DFT results

In2GaSe3 [C2/m], neutral In vacancy (VIn) (next to 1 In and 3 Se), 36-atom cell; r²SCAN+D3(BJ)-ATM; total spin magnetic moment of the cell: 1 μB; largest local magnetic moment (spin contribution): 0.421 μB
Sn2HgBi2 [P-1], (100) surface, 8.8 Å film; PBEsol (remark: doubtful); electronic DOS in a window of about ±0.2 eV centered on the Fermi energy: 0.464 states/eV per atom
HfMoSn2Se8, Ga dopant on a Sn site (GaSn) in a sheet, 1 in 6; MS1 (remark: doubtful: the cells may differ in a second way, such as a distortion that only some of them made, so their differences needn't come from the stated change); WF: 5.6 eV
Au8Sb, (110)-cut slab, about 13 Å thick, with Pd for the outermost Au; HSE06; WF: 4.7 eV
Mo2RhNi [Pmmm]; r2SCAN; a-axis lattice constant: 2.684 Å; b: 3.865 Å; unit-cell parameter c: 5.300 Å; density: 10.68 g/cm3; mean NN distance: 2.617 Å; shortest interatomic distance: 2.584 Å
MgCdTe2 [R3m], (11-20) surface, 9.2 Å film; r2SCAN; ionization potential (IP): 5.8 eV
Rh6Al6SiGe2 [R-3]; PET-MAD-S 1.6 (machine-learned potential); formation energy: -0.8 eV/atom
ordered Pt3Al0.5Ga0.5 [I-42m]; r2SCAN; electronic DOS in a window of about ±0.4 eV centered on the Fermi energy: 0.493 states/eV per atom; mixing enthalpy with respect to I4/mcm Pt3Al and I4/mcm Pt3Ga: 1.777 meV per atom
Sc2S3 [Fddd], Sb dopant on a S site (SbS) (site 2 of 2), 1 in 24; AM05 (remark: doubtful); total spin magnetic moment of the cell: 0.422 μB; largest local magnetic moment (spin contribution): 0.102 μB
inverse perovskite Ba3GeO [Pnma], (001) surface, 11.2 Å film; HSE06; computed band gap Eg: 0.3 eV [expt.: Ba3GeO (Pnma): optical gap = 0.58 eV (at an unstated temperature, by diffuse reflectance, on a polycrystal)]
Ta3Mo5 [I4mm], (100) surface, 6.7 Å film; PBEsol; electronic DOS in a window of about ±0.2 eV centered on the Fermi energy: 0.989 states/eV per atom
BeZnSnGeP4 [I-4]; LDA (remark: doubtful: it includes the strain energy of another functional's geometry); formation energy: -0.2 eV/atom
chalcopyrite CdSnSb2; PBEsol; volume per atom: 34 Å^3/atom
Mg3Ag2Ga4Al2 [P-3m1]; vdW-DF-cx (remark: doubtful: it includes the strain energy of another functional's geometry); formation energy: -0.1 eV/atom
MnSbTe [P3m1], two-dimensional crystal, 1 layer; HSE06; computed band gap Eg: 0.0 eV
BiSb3Se4Te2 [Cm], two-dimensional crystal, 1 layer; r²SCAN+D3(BJ)-ATM; electron affinity (EA): 4.6 eV
Ti4Co5Ag [P4/mmm], (110) surface, 8.4 Å film; SevenNet-l3i5 (machine-learned potential); γ_surf: 1.6 J m⁻²
RbTe [P-62m], neutral H interstitial, 36-atom cell; AM05; computed energy gap between occupied and unoccupied states: 0.000 eV
CuAl2Se4 [I-42m]; LDA; electronic DOS in a window of about ±0.2 eV centered on the Fermi energy: 0.568 states/eV per atom
Ba2CaUO6 [P21/c], (010) surface, 12.2 Å film; r²SCAN+D3(BJ); electron affinity (EA): 3.3 eV
Co3Cu5 [P2/m]; PBEsol; avg. distance from Cu to its 12 NNs: 2.499 Å
BaSiSe3 [C2/m], (001) surface, 21.3 Å film; r2SCAN; γ_surf: 0.2 J m⁻²
La8Ir5Ni [I-4]; BEEF-vdW; electronic DOS in a window of about ±0.4 eV centered on the Fermi energy: 0.569 states/eV per atom
MgRhPdZn [F-43m], In dopant on a Mg site (InMg), 1 in 8; PBEsol (remark: doubtful); electronic DOS in a window of about ±0.4 eV centered on the Fermi energy: 0.255 states/eV per atom
Tl5Te3 [I4/mcm], S substituting for Te (10-fold site), 1 in 12; SevenNet-0 (machine-learned potential); ΔE_sub: 0.0 eV
LiC2HO2 [P-1], (010) surface, 14.1 Å film; r²SCAN+rVV10; ionization potential (IP): 6.6 eV
La3CoAl3Sn2 [P-62m], (10-10) surface, 19.2 Å film; HSE12s; WF: 3.2 eV
NbMo3Se4Te4 [P3m1], In dopant on a Mo site (InMo) (next to 6 Se), 1 in 9; LDA; electronic DOS in a window of about ±0.4 eV centered on the Fermi energy: 0.550 states/eV per atom
Pt2Ni5 [C2/m]; MACE-MPA-0 (machine-learned potential); formation energy: -0.1 eV/atom
MgCd2CuO4 [Cmmm]; LDA; net magnetization: 0.0 μB per atom
InGa4P4Sb [Imm2]; PET-OMat-S+D3(BJ) (machine-learned potential); elastic Debye temperature θD: 335.9 K
CaLaPt4Sn2 [P-6m2], neutral La vacancy (VLa), 32-atom cell, from the pure elements; r2SCAN; E_f: 4.5 eV